DFT results

optB88-vdW predicts that rhombohedral WPd4 (R-3m) has a volume per atom of 15.4 Å³ per atom. DFT-r2SCAN gives Ba3SrCd2S6 (Cm) a volume per atom of 28.1 Å³ per atom. DFT-r2SCAN predicts that monoclinic CdN6 (C2) (at a pressure of 5 GPa) has a volume per atom of 11.8 Å³ per atom. rVV10 gives trigonal Ca2Ga2S5 (P-3m1) a minimum optical phonon frequency ω_min at the Γ point (imaginary modes negative) of 40.64 cm⁻¹. DFT-HSE06 predicts that rhombohedral MgTiO3 (R3c) (at the lattice parameters of MgSnO3) has a calculated bandgap energy of 4.96 eV. Experimentally, unstrained MgTiO3 (R-3) has a band gap of 3.7 eV (298 K). DFT-r2SCAN gives CaMg2Al2Se6 (P1) a volume per atom of 28.1 Å³ per atom. PBEsol+SOC predicts that FeCuZn6 (P4/mmm) (remark: not the ground state) has a density of states within about 0.2 eV of the Fermi energy of 0.499 states/eV per atom, a largest on-site spin moment of 2.009 μ_B and a highest atom-resolved orbital moment mL in absolute value of 0.067 μ_B. DFT-PBEsol gives trigonal MgAu2AgAl2 (P-3m1) a product of resistivity and electron mean free path along the c direction of 12.21 10⁻¹⁶ Ω m². DFT-HSE06 predicts that beta-GaN (+2.25% strain applied along the [111] axis) has a calculated bandgap energy of 2.82 eV. Experimentally, unstrained GaN (zincblende, F-43m) has a band gap of 3.3 eV (direct). r2SCAN+D4 gives hexagonal CaO (P63/mmc) (+0.75% (0001) biaxial strain) a minimum optical phonon frequency ω_min at the Γ point (imaginary modes negative) of 181.8 cm⁻¹, an orientationally averaged electronic relative permittivity εr,∞ of 3.589, a n∞ (orientational average) of 1.894 and an optical anisotropy Δn (ne − no) of 0.027. Experimentally, unstrained CaO (Fm-3m) has a refractive index of 1.837 (at 600 nm). Experimentally, unstrained CaO (rock-salt, Fm-3m) has an electronic permittivity of 3.3. PET-OMat-S (machine-learned potential) gives rhombohedral MnTiF6 (R-3) a minimum optical phonon frequency ω_min at the Γ point (imaginary modes negative) of 40.50 cm⁻¹. DFT-HSE06 predicts that rhombohedral GdY3Ir6Ga2 (R3m) has a density of states within about 0.4 eV of the Fermi energy of 0.421 states/eV per atom, a spin polarization P close to the Fermi level of 2.27 %, a largest on-site spin moment of 7.097 μ_B and a mixing energy relative to Y2Ir3Ga and Gd2Ir3Ga in the R-3m structure of 0.734 meV per atom. PET-OMat-S (machine-learned potential) gives monoclinic TaNi (P21/m) a volume per atom of 14.4 Å³ per atom. DFT-PBEsol gives monoclinic AgSbTe (C2/m) (remark: without LO-TO splitting) a highest-frequency Γ mode without LO–TO splitting of 184 cm⁻¹. DFT-HSE06 gives perovskite KZnF3 a unit-cell parameter a of 4.079 Å, a calculated density of 3.950 g/cm³, an average nearest-neighbor distance ⟨dNN⟩ of 2.209 Å, a minimum distance from K to its nearest neighbors of 2.884 Å and a longest K–neighbour distance in the first coordination sphere of 2.884 Å. In the lab, it shows a = 4.06 Å (E2_1 (perovskite type)) and a density of 4.02 g/cm³ (perovskite). PET-OMAD-S (machine-learned potential) gives rhombohedral In5N2PAs2 (R3m) a formation energy per atom of 0.06 eV per atom. TPSSh gives rhombohedral Cs3K2AgSb2 (R-3m) (ε_biax = -4.5% in the (0001) plane, all other strains zero) a calculated minimum direct band gap of 2.139 eV, a strain energy of 22.97 meV per atom and a mean in-plane stress σ∥ (positive = tensile) of -2.086 GPa. DFT-PBEsol gives tetragonal LuSc3S4F4 (I4mm) (+0.75% (110) biaxial strain) a minimum optical phonon frequency ω_min at the Γ point (imaginary modes negative) of 87.88 cm⁻¹. optPBE-vdW gives orthorhombic B2NP (Pmn21) a conduction-band effective mass of 0.67 mₑ. PET-OMat-S (machine-learned potential) gives orthorhombic ordered ScP0.25As0.75 (Cmmm) (+3% strain applied along the [010] axis) a volume per atom of 20.6 Å³ per atom. PET-MAD-S 1.6 (machine-learned potential) predicts that trigonal Sn2Si3C4Ge (P3m1) has a volume per atom of 14.5 Å³ per atom. DFT-PBEsol predicts that Be2SnPbSb4 (I-4) has an isotropic aggregate VP of 3.718 km s⁻¹, a transverse acoustic velocity vT in polycrystalline form of 2.084 km s⁻¹ and a Debye temperature (elastic) of 227.2 K. DFT-PBEsol gives trigonal BaHfV2O8 (P-3m1) a conduction-band effective mass of 1.13 mₑ. DFT-PBEsol predicts that monoclinic ordered In0.5Al0.5S (C2/c) (at the lattice parameters of InAlSe2) has a minimum optical phonon frequency ω_min at the Γ point (imaginary modes negative) of 27.40 cm⁻¹. DFT-r2SCAN predicts that Rb2AuCl (Cmcm) has a volume per atom of 36.6 Å³ per atom. DFT-HSE06 gives hexagonal Nb4InZnC2 (P-6m2) a calculated bandgap energy of 0.00 eV. DFT-r2SCAN gives perovskite LaLuO3 (-1% (001) biaxial strain) a volume per atom of 14.5 Å³ per atom. DFT-r2SCAN predicts that Rb2SnGeSbBi (Cm) has a volume per atom of 37.7 Å³ per atom. AM05 gives tetragonal Ti3MoCuNi (I4/mmm) (+2% (110) biaxial strain) a density of states within about 0.4 eV of the Fermi energy of 1.156 states/eV per atom. DFT-PBEsol gives rhombohedral Cd2Pb2SnS5 (R3m) (remark: without LO-TO splitting) a highest-frequency Γ mode without LO–TO splitting of 247 cm⁻¹. MACE-MPA-0 (machine-learned potential) predicts that rhombohedral LaBiAl2O6 (R3) (+1% (0001) biaxial strain) has a volume per atom of 11.5 Å³ per atom. MACE-MPA-0 (machine-learned potential) predicts that tetragonal BAl4As5 (I-4) has a minimum optical phonon frequency ω_min at the Γ point (imaginary modes negative) of 110.6 cm⁻¹.